According to WC, Ni3Si in Pm-3m has a mean magnitude of the group velocity on the Fermi surface of 1.670 10⁵ m/s.
At the PBE+D3(BJ) level, Ga2In2S2TeSe in No. 156 shows a volume per atom of 26.6 Å3/atom.
According to revPBE+D3(BJ), Cd2SeTe in No. 160 (+1% biaxial strain parallel to (0001)) has a total energy per atom referenced to zero strain of 1.443 meV atom⁻¹ and an average in-plane stress (σxx + σyy)/2 (tensile > 0) of 0.713 GPa.
At the PBE level, IrTaSi2 in No. 31 ((001) plane strained biaxially by +3%, remaining dimensions unchanged) shows a density of states within about 0.2 eV of the Fermi energy of 0.453 states/eV per atom, a total energy per atom referenced to zero strain of 34.16 meV atom⁻¹ and an average in-plane stress (σxx + σyy)/2 (tensile > 0) of 11.63 GPa.
According to PBEsol, ZnMgO2 in No. 156 (+1.5% biaxial strain parallel to (0001)) has a volume per atom of 12.0 Å3/atom.
According to PBE, Al2NiLi in No. 225 has a calculated bandgap energy of 0.00 eV.
According to r2SCAN, a two-dimensional (2D) nanosheet of BSb has an ionization potential (IP) of 4.66 eV.
According to revPBE, CrGeO4 in No. 65 has a maximum spin magnetic moment on a single atom of 2.076 Bohr magnetons.
At the r2SCAN level, In4AgNi6Pd in No. 25 ((001) plane strained biaxially by +2.25%, remaining dimensions unchanged) shows a calculated bandgap energy of 0.00 eV.
According to LDA, VTaS5 in No. 25 has a unit-cell parameter a of 4.586 Å, a cell length b of 8.204 Å, a unit cell dimension c of 7.402 Å, a crystallographic density Dx of 4.677 g/cm³, a mean nearest-neighbour (NN) spacing of 2.283 Å and a shortest center-to-vertex distance in the V coordination polyhedron of 2.165 Å.
According to r2SCAN, Fe2NaK2F7 in No. 68 has a total magnetic moment per atom of 0.00 μB/atom.
According to LDA, RuZrSr2O6 in No. 123 has a density of states within about 0.2 eV of the Fermi energy of 0.450 states/eV per atom and a maximum spin magnetic moment on a single atom of 0.000 Bohr magnetons.
According to PBE, VZrSi2 in No. 47 has a density of states within about 0.2 eV of the Fermi energy of 0.778 states/eV per atom, a mean magnitude of the group velocity on the Fermi surface of 3.655 10⁵ m/s, a Hill shear modulus of 51.84 GPa, a polycrystalline Young's modulus (Hill) of 137.5 GPa, a Poisson's ratio (Hill) of 0.326 and a longitudinal sound velocity vl (polycrystalline) of 6.168 km/s.
At the PBE0 level, In4Te2SeS in No. 156 shows a calculated smallest direct gap of 1.321 eV.
According to PBEsol, LiH in No. 225 (uniaxially strained by -2% along [111]) has a calculated smallest direct gap of 2.739 eV.
According to SevenNet-l3i5 (machine-learned potential), Ge2Ga2Se5 in No. 164 (remark: doubtful: it includes the strain energy of another functional's geometry) has an E_f of -0.32 eV/atom.
At the r²SCAN+D3(BJ) level, ZrSSe in No. 12 shows a crystallographic density Dx of 4.609 g/cm³, a mean nearest-neighbour (NN) spacing of 2.604 Å, a unit-cell parameter a of 13.65 Å, a cell length b of 3.725 Å, a unit cell dimension c of 6.451 Å and a cell angle beta (conventional cell) of 117.3 degrees.
At the SevenNet-l3i5 (machine-learned potential) level, Co3SeSn2S in R3m shows an elastic tensor component C44 of 20.03 GPa.
At the MACE-MPA-0 (machine-learned potential) level, Cr4ZnCuO8 in No. 119 (remark: doubtful) shows a lowest optical phonon frequency at Γ (imaginary shown as negative) of 116.0 cm⁻¹.
At the PBEsol level, InPdLi2 in No. 216 shows a density of states within about 0.2 eV of the Fermi energy of 0.370 states/eV per atom, a mean magnitude of the group velocity on the Fermi surface of 8.846 10⁵ m/s, a polarization-averaged intraband plasma energy of 7.228 eV and a mean ρ0 × λ over crystal directions of 8.896 10⁻¹⁶ Ω m².
At the r2SCAN level, Al2EuSi2 in No. 164 (uniaxially strained by +0.5% along [0001]) shows a maximum spin magnetic moment on a single atom of 6.465 Bohr magnetons.
At the PBE level, MnCaSSe in No. 8 (uniaxially strained by +1.6% along [100], zero transverse strain) shows a maximum spin magnetic moment on a single atom of 4.661 Bohr magnetons.
At the MACE-MPA-0 (machine-learned potential) level, TiMnO3 in No. 161 (at p = 2 GPa) shows a volume per atom of 11.3 Å3/atom. In the lab, TiMnO3 (R-3) at ambient pressure shows a volume of 10.89 Å³/atom (diffraction).
At the PW91 level, RuMo in No. 187 shows a density of states within about 0.2 eV of the Fermi energy of 0.896 states/eV per atom and a mean magnitude of the group velocity on the Fermi surface of 5.155 10⁵ m/s.
According to PBE+D3(BJ), Sn2S3Se in No. 26 (uniaxially strained by -2% along [010]) has a calculated bandgap energy of 0.72 eV.
According to EAM (force field), PtCo in No. 221 (remark: doubtful: the cell is unstable against strain in DFT) has a Hill shear modulus of 40.94 GPa, a polycrystalline Young's modulus (Hill) of 116.0 GPa, an elastic tensor component C11 of 245.6 GPa, an elastic tensor component C12 of 226.7 GPa and an elastic tensor component C44 of 95.85 GPa. Measurements on PtCo (phase not stated) find a Young's modulus of 196.13 GPa (tempered after quenching, partly ordered).
According to GFN1-xTB (tight binding), Nb4Se3 in No. 166 has a volume per atom of 18.5 Å3/atom.
According to r2SCAN, a two-dimensional (2D) nanosheet of Pd5VBr2 has a total magnetic moment per atom of 0.14 μB/atom.
According to PBE, Cs2CuInI6 in Fm-3m (at 2 GPa) has a lowest optical phonon frequency at Γ (imaginary shown as negative) of 12.83 cm⁻¹.
According to PET-OMAD-S (machine-learned potential), Si3Ge2Sn in No. 44 (+2.4% biaxial strain parallel to (001)) has a volume per atom of 23.5 Å3/atom.
According to PBEsol, In3PSb2 in No. 44 has a lowest optical phonon frequency at Γ (imaginary shown as negative) of 34.52 cm⁻¹.
At the optB88-vdW level, CuLaBaBO5 in No. 100 (shear strain of +3% between the [001] and [100] directions) shows a density of states within about 0.4 eV of the Fermi energy of 0.105 states/eV per atom.